Computed values

Crystal  Symmetry  measured  Theory  Volume [Å³ per atom]
YbLaSe3  Cmcm  volume 26.41 Å³/atom (diffraction)  r2SCAN+rVV10  26.8
Li3Dy2ErS6  C2/m  -  DFT (r2SCAN)  20.2
Au2PdCr  Fm-3m  -  DFT (r2SCAN)  16.5
Rh2ScSb2  Pmmn  -  DFT (r2SCAN)  19.6
C4H3BrN2  P2_1/c  volume 12.61 Å³/atom (193 K, diffraction)  r2SCAN+rVV10  11.9
AgBiSe2O8  I-4  -  DFT (r2SCAN)  12.8
C2H12N2O7P2  P-1  volume 8.93 Å³/atom (diffraction)  r2SCAN+rVV10  8.6
Pd4Fe3  C2/m  -  DFT (r2SCAN)  13.9
C2H4N8O2Rb2  P21/c  -  r2SCAN+rVV10  12.4
Ca7Tl3N2  Cmmm  volume 24.67 Å³/atom (diffraction)  DFT (r2SCAN)  24.5
Y3CTe2  C2/c  -  r2SCAN+rVV10  24.8
MnMgBaF7  P2_1/c  -  r2SCAN+U  13.1